Compound & Symmetry & System & lab value & Theory & Result \\
\hline
LaIr2 & Fd-3m & - & volume = 18.92 Å³/atom (diffraction) & PET-OMAD-S (machine-learned potential) & mean atomic volume 18.7 Å3/atom \\
ordered Zr0.5Ti0.5Si & Pmmm & - & - & DFT-PBEsol & lowest zone-center optical phonon frequency (negative if imaginary) 66.87 cm^-1 \\
WSSe & - & sheet, both in-plane lattice constants changed by +1.6% & - & GFN1-xTB (tight binding) & calculated bandgap energy 1.79 eV \\
TiSi & Cmmm & +0.8% uniaxial deformation along [001] & - & PET-MAD-S 1.6 (machine-learned potential) & mean atomic volume 14.5 Å3/atom \\
BaSrTi2O6 & R3m & - & Ba0.5Sr0.5TiO3 (alloy, Pm-3m): optical gap = 3.96 eV (film) & PBE0 & calculated bandgap energy 4.27 eV \\
TiSe2O6 & P2_1/c & (100) plane strained biaxially by +3% & TiSe2O6 (P21/c): a = 4.741, b = 8.255, c = 6.755 Å (crystal structure determination, on the paper's own axes) & DFT-PBE & unit-cell edge length a 4.968 Å; unit cell dimension b 8.730 Å; c lattice constant 7.341 Å; mass per unit volume 3.528 g/cm^3; average nearest-neighbour interatomic distance 1.749 Å; shortest Ti–X distance (X in the first shell) 1.969 Å \\
SnSiO4 & P-6m2 & - & - & SevenNet-0+D3(BJ) (machine-learned potential) & formation energy -2.02 eV/atom \\
MnFe2 & P-3m1 & (10-10) plane strained biaxially by +0.75% & - & MEAM (force field) & mean atomic volume 12.0 Å3/atom \\